Within r2SCANh, YbTe [Fm-3m, #225] is found to have an energy of formation of -1.9 eV/atom.
Within r2SCAN's gap plus its shift to 300 K, by r2SCAN's harmonic phonons, and in part a learned potential's expansion of a structure that it relaxed and DFT didn't, Li2O [Fm-3m, #225] (on the r2SCAN structure) is found to have a calculated band gap of 5.1 eV. Experimentally, it has a band gap of 8.0 eV.
Within B3LYP, ThOTe [P4/nmm, #129] (remark: it relaxed far from the starting structure) is found to have a calculated band gap of 2.2 eV. Measurements on ThOTe (P4/nmm) find an optical gap of 1.45 eV (at an unstated temperature, by optical absorption, on a single crystal).
Within r2SCANh, α-LiIO3 is found to have a lattice constant a of 5.464 Å and a lattice constant c of 5.122 Å. In the lab, it shows a = 5.482, c = 5.171 Å (α, 298 K).